DFT-r2SCAN gives a dilute Cd impurity in Pd2B in Pnnm a solution energy of Cd of 0.96 eV, a cadmium solution energy E_sol at saturation of 1.65 eV, a relaxation volume of the Cd solute of 5.2 Å³ and a binding energy between a vacancy and a solute Cd atom of 0.89 eV. DFT-r2SCAN predicts that NbTeSe in R3m has an elongation of the crystal's equilibrium form of 1 and an area fraction of the dominant facet family in the Wulff shape of 76 %. G₀W₀@r²SCAN gives SrSi6N8 in Imm2 a theoretical G₀W₀ gap of 5.24 eV. In experiments on it, the band gap is 3.6 eV (powder, diffuse reflectance edge). DFT-r2SCAN gives Sr4SnO6 in Cmce a B0 of 105 GPa. r²SCAN+rVV10 predicts that L11 PdAg in R-3m has a ΔEf of -0.08 eV/atom. DFT-PBEsol gives Sr4Bi3 in I-43d a shear modulus of 16 GPa and a Young's modulus E of 40 GPa. r²SCAN+rVV10 gives ZnIn2S4 in P63mc a B0 of 52 GPa. band alignment in G0W0 (on r²SCAN's bands) predicts that the (010) surface of BaGe2O5 in Cmce has an ionization energy (G0W0) of 7.03 eV and an electron affinity from one-shot GW of 2.33 eV. r²SCAN+rVV10 predicts that ScRu2Sb in Fm-3m has a shear modulus of 119 GPa and a Young's modulus E of 299 GPa. DFT-r2SCAN gives the (01-15) facet of ScTiNi2Sn2 in R3m (treated as non-magnetic) a surface energy σ of 1.70 J m⁻². DFT-r2SCAN predicts that the (116) facet of Ga2AlSb3 in I-4m2 has an ionization potential (IP) of 4.84 eV. DFT-r2SCAN gives the (100) facet of Zr in Fm-3m a vacuum work function of 3.85 eV. Experimentally, Zr (P63/mmc) has a work function of 4.05 eV (photoelectric measurement). DFT-HSE06 predicts that Mg2TeO5 in C2/c has a ΔEf of -1.96 eV/atom. DFT-r2SCAN gives ordered Hf1.5Zr0.5N in C2/m a theoretical energy band gap of 0.00 eV. HSE06+D3 predicts that CuPN2 in I-42d has a total magnetic moment per atom of 0.00 μ_B/atom. r²SCAN+rVV10 gives K2CdSnO4 in Pmn21 an average volume per atom of 18.7 A^3/atom. DFT-r2SCAN predicts that LaRh2Sn in P63/mmc has a theoretical density of 9.10 g/cc, an energy relative to the most stable decomposition products of 39 meV per atom, a cohesion energy of 5.28 eV/atom and a D(EF) of 0.56 per eV per atom. DFT-r2SCAN gives Fe3NiSi in P213 a ρ × λ of 17.6 10⁻¹⁶ Ω m², a ρλ figure of merit along the optimum axis of 17.6 10⁻¹⁶ Ω m², a ρ0λ along the worst transport axis of 17.6 10⁻¹⁶ Ω m² and a current spin polarization P (majority minus minority) of 42 %. DFT-r2SCAN predicts that the (010) facet of ordered In0.2Al0.8Sb in Imm2 has a surface energy σ of 0.57 J m⁻². DFT-r2SCAN predicts that GaAs has a theoretical density of 5.27 g/cc, an energy relative to the most stable decomposition products of -451 meV per atom and a cohesion energy of 3.30 eV/atom. When GaAs (F-43m) is measured, the density is 5.32 g/cm³ (semi-insulating) and the cohesive energy is 3.34 eV per atom (zincblende). r²SCAN+rVV10 gives the (10-2) facet of VS3 in P21/m a surface energy σ of 0.33 J m⁻². DFT-r2SCAN predicts that the (111) facet of AgPtSbS2 in Cmc21 has a surface energy σ of 0.58 J m⁻². DFT-r2SCAN predicts that NaLi2In6 in Immm has an average volume per atom of 24.0 A^3/atom. DFT-HSE06 predicts that Rb2Nb3Cl9 in C2/m has a theoretical energy band gap of 1.58 eV.